Computed values

PBE0@PBE run on Sb2Se2Te in R-3m, nanosheet, N = 2 layers finished: CBM depth below vacuum = 4.3 eV
DFT (LDA) run on WMoSTe3 in Cm, nanosheet, N = 2 layers (remark: doubtful) finished: CBM depth below vacuum = 4.6 eV
DFT-PBE run on InGaS3 in Cm, (0 1 0) face, 5.7 Å thin film finished: CBM depth below vacuum = 4.7 eV
revPBE+D3(BJ) run on Hg2ZnTe3 in Imm2, (0 1 0) face, 13.7 Å thin film finished: CBM depth below vacuum = 4.3 eV
DFT (LDA) run on MoSeS in C2/m, nanosheet, N = 2 layers finished: CBM depth below vacuum = 4.4 eV
DFT (LDA) run on Hg4ZnS5 in R3m, (11-20) surface, 8.3 Å film finished: CBM depth below vacuum = 5.0 eV
rev-vdW-DF2 run on alpha-GeS, nanosheet, N = 3 layers finished: CBM depth below vacuum = 3.8 eV; vs expt.: GeS (Pnma): electron affinity = 4.11 eV (photoemission ionisation energy minus band gap)
DFT (LDA) run on TiO2-II in Pbcn, (100) surface, 6.8 Å film finished: CBM depth below vacuum = 5.6 eV; vs expt.: TiO2 (rutile, P42/mnm): electron affinity = 3.9 eV (approximate)